1. BaSe₃ (space group P4̄2₁m), (001) biaxial strain, ε = +1.5%: vdW-DF-cx (remark: without LO-TO splitting) highest phonon wavenumber at q = 0 (without LO–TO splitting) 222 1/cm
2. In₂GeSiO₇ (space group Cm): MACE-MPA-0 (machine-learned potential) (remark: without LO-TO splitting) highest phonon wavenumber at q = 0 (without LO–TO splitting) 1009 1/cm
3. MoSe₂, ultrathin sheet, strained +2% along both in-plane axes: MACE-MPA-0+D3(BJ) (machine-learned potential) (remark: without LO-TO splitting) highest phonon wavenumber at q = 0 (without LO–TO splitting) 333 1/cm
4. SnCdTe₂ (space group P4/mmm): GGA-PBEsol (remark: without LO-TO splitting) highest phonon wavenumber at q = 0 (without LO–TO splitting) 106 1/cm
5. LiNbO2 (space group P63/mmc): GGA-PBE (remark: without LO-TO splitting) highest phonon wavenumber at q = 0 (without LO–TO splitting) 686 1/cm
6. RuSi₂ (space group Fm3̄m), in the unit cell of NiSi₂: DFT-LDA (remark: without LO-TO splitting) highest phonon wavenumber at q = 0 (without LO–TO splitting) 375 1/cm
7. C11b NbSi₂ (space group I4/mmm): r²SCAN (remark: without LO-TO splitting) highest phonon wavenumber at q = 0 (without LO–TO splitting) 333 1/cm
8. NbSe₂Br₂ (space group C2/m), (001) biaxial strain, ε = +2.4%: PBE+D3(BJ) (remark: without LO-TO splitting) highest phonon wavenumber at q = 0 (without LO–TO splitting) 334 1/cm
9. hexagonal-diamond Ge, strained +3% in shear between [11̄00] and [0001]: GGA-PBE (remark: without LO-TO splitting) highest phonon wavenumber at q = 0 (without LO–TO splitting) 282 1/cm [measured: unstrained Ge (4-layer polytype, P63/mmc): highest zone-centre phonon = 299 cm⁻¹ (powder, Raman)]
10. K3Mo2OBr10 (space group I4/mmm): MACE-MPA-0 (machine-learned potential) (remark: without LO-TO splitting) highest phonon wavenumber at q = 0 (without LO–TO splitting) 241 1/cm
11. epsilon-FeSi (space group P2₁3), +0.8% [001] uniaxial strain: CHGNet 0.3.0 (machine-learned potential) (remark: without LO-TO splitting) highest phonon wavenumber at q = 0 (without LO–TO splitting) 231 1/cm [measured: unstrained FeSi (cubic B20, P213): highest zone-centre phonon = 436 cm⁻¹ (Raman scattering)]
12. BaSrZr₂O₆ (space group P4/mmm): MACE-MPA-0 (machine-learned potential) (remark: without LO-TO splitting) highest phonon wavenumber at q = 0 (without LO–TO splitting) 751 1/cm